Within r2SCAN meta-GGA, Ga5CoCa in #123 is found to have an ω_p of 4.74 eV, an rms band velocity at the Fermi level of 6.59 ×10⁵ m/s, a bulk resistivity × electron mean free path of 15.3 ×10⁻¹⁶ Ω m², a smallest principal plasma frequency of 4.08 eV, a largest principal plasma frequency of 5.03 eV and a ρ_0λ along the best axis of 13.5 ×10⁻¹⁶ Ω m². Rh2Cs3O4 in #63 was studied in r2SCAN meta-GGA, where its density of states effective mass for electrons equals 1.5 m_e, its conduction band effective density of states N_c at 300 K equals 4.4e+19 cm⁻³, its gap to the next-higher conduction band in the same spin channel equals 0.05 eV, its separation between the spin-up and spin-down conduction band minima equals 2.12 eV, its m_h* equals 4.0 m_e and its hole density-of-states effective mass equals 7.9 m_e. Within r2SCAN meta-GGA, Ir3RhCo4 in #12 is found to have a magnetization M of 0.00 μB/atom. Within r2SCAN meta-GGA, Dy4B4O11F2 in C2/c is found to have a B–O nearest-neighbor distance of 1.36 Å, a Dy–O nearest-neighbor distance of 2.25 Å and a Dy–F nearest-neighbor distance of 2.38 Å. Al3AgLa2 in #8 was studied in r2SCAN meta-GGA, where its (ρλ)_max (worst transport axis) equals 53.9 ×10⁻¹⁶ Ω m². Within r2SCAN meta-GGA, Al2CO in R-3m is found to have a bulk elastic modulus of 204 GPa. Within r2SCAN meta-GGA, VHgAsO6 in #149 is found to have a Hg 5d PDOS per atom integrated over occupied states of 9.9, a Hg 5d-band center vs. VBM (occupied states) of -4.70 eV, a V 3d PDOS per atom integrated over occupied states of 2.8, a V 3d-band center vs. VBM (occupied states) of -3.85 eV, an As 4s PDOS per atom integrated over occupied states of 0.6 and an As 4s-band center vs. VBM (occupied states) of -9.52 eV. europium hydride chloride in #129 was studied in HSE06 hybrid DFT, where its calculated bandgap energy equals 2.27 eV. Within r²SCAN+rVV10, Ag8GeTe6 in #31 is found to have a mean net atomic charge of Ag from Bader analysis of 0.17 e, a mean net atomic charge of Ge from Bader analysis of 0.47 e and a mean net atomic charge of Te from Bader analysis of -0.30 e. Within r2SCAN meta-GGA, ScSbO3 in #15 is found to have a B/G of 1.41, a compressional wave velocity of 5.30 km s⁻¹, a shear-wave speed c_s of 3.20 km s⁻¹, a v_m of 3.54 km s⁻¹, a Debye temperature (Θ_D) of 438 K and a minimum lattice thermal conductivity of 1.1 W/m-K. Within r²SCAN+rVV10, ZnC8O4F4·4H2O in #2 is found to have a Zn 3d PDOS per atom integrated over occupied states of 10, a Zn 3d-band center vs. VBM (occupied states) of -3.84 eV, a H 1s PDOS per atom integrated over occupied states of 0.4, a H 1s-band center vs. VBM (occupied states) of -7.41 eV, a C 2p PDOS per atom integrated over occupied states of 2.1 and a C 2p-band center vs. VBM (occupied states) of -5.40 eV. Within r2SCAN meta-GGA, AgPt9Sc2 in #123 is found to have a reflectance at 450 nm of 66 %, a reflectance at 550 nm of 65 %, a reflectance at 633 nm of 54 % and a reflectance at 650 nm of 52 %. Within r²SCAN+rVV10, LaSb3 in #221 is found to have an ω_p of 7.23 eV, an rms band velocity at the Fermi level of 9.98 ×10⁵ m/s and a bulk resistivity × electron mean free path of 10.0 ×10⁻¹⁶ Ω m². Within r²SCAN+rVV10, U3CeK3S8 in #166 is found to have a magnetization M of 0.60 μB/atom. TaCrPtO6 in #102 was studied in r²SCAN+U, where its elastic shear modulus equals 101 GPa, its Young's modulus equals 266 GPa, its Poisson's ratio equals 0.32, its theoretical density equals 8.87 g cm⁻³, its bulk modulus B equals 244 GPa and its A^U equals 2.5. Within HSE06 hybrid DFT, SnAlS2 in #140 is found to have a calculated bandgap energy of 0.00 eV. SnPdRh in #62 was studied in r2SCAN meta-GGA, where its tin electric field gradient (V_zz) equals 10.8 ×10²¹ V/m² and its η_Q(Sn) equals 0.25. C11H13N3O3 in #4 was studied in r²SCAN + SOC, where its r²SCAN energy gap with spin-orbit interaction equals 2.98 eV. LiMnHP2O7 in P-1 was studied in r²SCAN+U, where its VB1–VB2 splitting in the spin channel of the VBM equals 0.00 eV. C19H13ClO in #7 was studied in r²SCAN+rVV10, where its m_e* along c equals 3.0 m_e. ordered NbNiGe0.5Si0.5 in #26 was studied in r2SCAN meta-GGA, where its Re(ε) at 633 nm equals 6.4 and its imaginary part of the dielectric constant at a wavelength of 633 nm equals 23. Within r2SCAN meta-GGA, BiSr6O8 in #225 is found to have an imaginary part of the interband dielectric function at 0.5 eV of 0.00, an imaginary part of the interband dielectric function at 0.75 eV of 0.00, an imaginary part of the interband dielectric function at 1 eV of 0.00, an imaginary part of the interband dielectric function at 1.25 eV of 0.00, an imaginary part of the interband dielectric function at 1.5 eV of 0.00 and an imaginary part of the interband dielectric function at 2 eV of 0.02. Within r2SCAN meta-GGA, Ni14WMg in #123 is found to have an ω_p of 2.92 eV, an rms band velocity at the Fermi level of 2.02 ×10⁵ m/s, a bulk resistivity × electron mean free path of 16.3 ×10⁻¹⁶ Ω m², a smallest principal plasma frequency of 2.24 eV, a largest principal plasma frequency of 3.21 eV and a ρ_0λ along the best axis of 14.2 ×10⁻¹⁶ Ω m². CrCuBaS3 in #63 was studied in r2SCAN meta-GGA, where its Cu–S nearest-neighbor distance equals 2.27 Å, its Cr–S nearest-neighbor distance equals 2.52 Å and its Ba–S nearest-neighbor distance equals 3.12 Å. Within r2SCAN meta-GGA, tetragonal scheelite BiVO4 in I41/a is found to have a first-order pressure coefficient of the electronic gap of -25.6 meV/GPa, a calculated slope of E_g versus the natural logarithm of volume of 3.57 eV, a calculated volume deformation potential of the minimum direct band gap of 2.98 eV and a bulk modulus B of 139 GPa. As measured, BiVO4 (C2/c) has a bulk modulus of 150 GPa. 119Sn Mössbauer spectroscopy of Sn2V4CN in #164 was studied in r2SCAN meta-GGA, where its δ(Sn) relative to CaSnO3 or SnO2 equals 1.99 mm/s, its quadrupole splitting (QS) at the Sn site equals 2.38 mm/s, its tin electric field gradient (V_zz) equals -28.7 ×10²¹ V/m² and its η_Q(Sn) equals 0.00. Within r2SCAN meta-GGA, Al3Au4La2 in #64 is found to have a La 5d contribution to N(E_F) in states per eV per La atom of 0.84, a La 4f contribution to N(E_F) in states per eV per La atom of 0.085, an Au 5d contribution to N(E_F) in states per eV per Au atom of 0.091 and an Al 3p contribution to N(E_F) in states per eV per Al atom of 0.41. KAmSe2 in R-3m was studied in r²SCAN+rVV10, where its K 3p PDOS per atom integrated over occupied states equals 6.0, its normalized first moment of the occupied K 3p projected density of states about E_F equals -13.83 eV, its Am 6d PDOS per atom integrated over occupied states equals 1.9, its Am 5f PDOS per atom integrated over occupied states equals 6.4, its normalized first moment of the occupied Am 5f projected density of states about E_F equals -0.82 eV and its Se 4p PDOS per atom integrated over occupied states equals 4.7. MgPt5Ag2 in I4/mmm was studied in r2SCAN meta-GGA, where its calculated band gap with SOC equals 0.00 eV. Within r2SCAN meta-GGA, La8NiIr5 in I-4 is found to have a DOS at the Fermi level (SOC included) of 0.50 per eV per atom and a spin-orbit-corrected cohesive energy E_coh of 5.46 eV/atom. Within r2SCAN meta-GGA, InRh2Mg in #225 is found to have a formation enthalpy of -0.60 eV/atom. Within r2SCAN meta-GGA, Fe4LuGe2 in #136 is found to have a log-log slope of magnetic moment versus volume of 0.72 and a bulk modulus B of 124 GPa. When it is measured, the bulk modulus is 160 GPa (ZrFe4Si2-type, high-pressure powder x-ray diffraction).